compound & space group & case & measured & theory & volume [Å³/atom] \\
\hline
AuCu3-type ThSn$_3$ & - & -3% biaxial strain in the (001) plane & unstrained ThSn3 (Pm-3m): volume = 26.31 Å³/atom (diffraction) & rSCAN & 26.2 \\
BaPbH6 & R-3m & at 4 GPa & - & MACE-MPA-0 (machine-learned potential) & 12.7 \\